Task: estimate the r2SCAN meta-GGA result for orthorhombic O4RaS [Pnma, No. 62].
Answer: calculated direct band gap 6.58 eV and calculated E_g^SOC 6.53 eV

Task: estimate the HSE06 hybrid DFT result for monoclinic F6Sn2Zn [C2/m, No. 12].
Answer: calculated direct band gap 4.68 eV, calculated E_g^SOC 4.56 eV and calculated minimum direct band gap with spin-orbit coupling 4.66 eV

Q: What does HSE06 hybrid DFT give for monoclinic BaInLaSe4 [P21/m, No. 11]?
A: The calculated direct band gap is 2.18 eV and the calculated E_g^SOC is 1.90 eV.

Task: estimate the HSE06 hybrid DFT result for orthorhombic CrMgS4Ti [Imma, No. 74].
Answer: calculated direct band gap 1.55 eV

Q: What does GW (G0W0 from r2SCAN) give for tetragonal F5H4K [I41/a, No. 88]?
A: The calculated direct band gap is 13.34 eV, the Z factor at the valence band edge is 0.84 and the quasiparticle weight at the conduction band minimum is 0.92.

Task: estimate the HSE06 hybrid DFT result for orthorhombic F7NaSc2 [Cmmm, No. 65].
Answer: calculated direct band gap 8.45 eV and calculated E_g^SOC 8.38 eV

Q: What does r2SCAN meta-GGA give for Y3O3Te [R-3]?
A: The calculated direct band gap is 0.79 eV and the calculated E_g^SOC is 0.15 eV.

Task: estimate the HSE06 hybrid DFT result for MgPTe3 [R-3].
Answer: calculated direct band gap 1.79 eV, calculated E_g^SOC 1.69 eV and calculated minimum direct band gap with spin-orbit coupling 1.75 eV

Task: estimate the HSE06 hybrid DFT result for La2MgMnO6 [R-3].
Answer: calculated direct band gap 4.18 eV

Q: What does r2SCAN+U give for orthorhombic Co2Cs2Mo3O12 [P212121, No. 19]?
A: The calculated direct band gap is 3.26 eV.

Task: estimate the HSE06 hybrid DFT result for rhombohedral lanthana [R-3, No. 148].
Answer: calculated direct band gap 5.20 eV and calculated E_g^SOC 4.94 eV
In the lab, La2O3 (C-form, Ia-3) shows an optical gap of 5.6 eV (film, onset of strong absorption, UV absorption edge). In the lab, La2O3 (P-3m1) shows a band gap of 5.4 eV (single crystal, optical absorption edge).

Q: What does HSE06 hybrid DFT give for trigonal K3NaO6Se2 [P-3m1, No. 164]?
A: The calculated direct band gap is 5.75 eV and the calculated E_g^SOC is 5.55 eV.

Task: estimate the r2SCAN+rVV10 result for monoclinic C2H8AuBrN4S2 [C2/c, No. 15].
Answer: calculated direct band gap 3.18 eV and calculated E_g^SOC 2.96 eV

Task: estimate the HSE06 hybrid DFT result for tetragonal Ba2Fe3O8Y [P4/mmm, No. 123].
Answer: calculated direct band gap 2.76 eV

Q: What does HSE06 hybrid DFT give for K2TlMnCl8 [P-1]?
A: The calculated direct band gap is 2.09 eV and the calculated E_g^SOC is 2.06 eV.

Q: What does HSE06 hybrid DFT give for monoclinic CaCuO12P4 [C2/c, No. 15]?
A: The calculated direct band gap is 4.15 eV.

Q: What does HSE06 hybrid DFT give for trigonal MoNa3O8P2 [P-3m1, No. 164]?
A: The calculated direct band gap is 3.80 eV.

Q: What does HSE06 hybrid DFT give for monoclinic Ca5N4Pu [C2/m, No. 12]?
A: The calculated direct band gap is 0.98 eV.

Task: estimate the HSE06 hybrid DFT result for monoclinic CuF9K3Pd2 [C2/m, No. 12].
Answer: calculated direct band gap 3.10 eV

Task: estimate the HSE06 hybrid DFT result for monoclinic CuO8P2Sr2 [C2/m, No. 12].
Answer: calculated direct band gap 4.26 eV

Task: estimate the HSE06 hybrid DFT result for triclinic CrKO3Rb [P-1, No. 2].
Answer: calculated direct band gap 3.43 eV

Q: What does HSE06 hybrid DFT give for CsPbErBr6 [P312] (remark: 4f levels left out)?
A: The calculated direct band gap is 4.91 eV.

Q: What does HSE06 hybrid DFT give for rhombohedral GeMn3O6 [R3, No. 146]?
A: The calculated direct band gap is 2.25 eV.

Task: estimate the HSE06 hybrid DFT result for trigonal As2Hg [P-3m1, No. 164].
Answer: calculated direct band gap 1.31 eV, calculated E_g^SOC 0.27 eV and calculated minimum direct band gap with spin-orbit coupling 1.25 eV

Q: What does HSE06 hybrid DFT give for tetragonal GeS5Sr4 [I4, No. 79]?
A: The calculated direct band gap is 3.52 eV and the calculated E_g^SOC is 3.17 eV.

Q: What does HSE06 hybrid DFT give for triclinic C15H12N4S [P-1, No. 2]?
A: The calculated direct band gap is 3.33 eV and the calculated E_g^SOC is 3.30 eV.

Task: estimate the HSE06 hybrid DFT result for rhombohedral Mn3NdO12V4 [R-3, No. 148] (remark: 4f levels left out).
Answer: calculated direct band gap 1.60 eV

Task: estimate the r2SCAN+rVV10 result for monoclinic Na2SnTe4U [P2/m, No. 10].
Answer: calculated direct band gap 0.24 eV

Task: estimate the HSE06 hybrid DFT result for alpha-vanadium(IV) oxide sulfate.
Answer: calculated direct band gap 3.57 eV

Q: What does r2SCAN meta-GGA give for tetragonal AsMgNaO4 [I-4, No. 82]?
A: The calculated direct band gap is 4.86 eV.

Task: estimate the r2SCAN+rVV10 result for monoclinic K2S4SnTh [P2/m, No. 10].
Answer: calculated direct band gap 1.80 eV and calculated E_g^SOC 1.53 eV

Q: What does r2SCAN+U give for orthorhombic F3KOV [Pnma, No. 62]?
A: The calculated direct band gap is 2.54 eV.